Calculated properties

MoNbZrN3 (P6322, hexagonal) by hybrid DFT (HSE06) → formation energy -0.97 eV atom⁻¹
SnSe2 (I-42d, tetragonal) by DFT-PBEsol (remark: doubtful: it relaxed to a cell whose proportions differ from the given one's by over 8%) → average electronic part of the relative permittivity 8.514, n_∞ (orientational average) 2.918 [measured: SnSe2 (P-3m1): electronic permittivity = 10.7 (in the basal plane), refractive index = 2.88 (along c)]
GaYSc2N4 (R3m, rhombohedral), at the lattice parameters of Sc2InGaN4 by hybrid DFT (HSE06) → calculated E_g 1.44 eV
CdNaClBr2 (P21/m, monoclinic) by hybrid DFT (HSE06) → calculated E_g 4.38 eV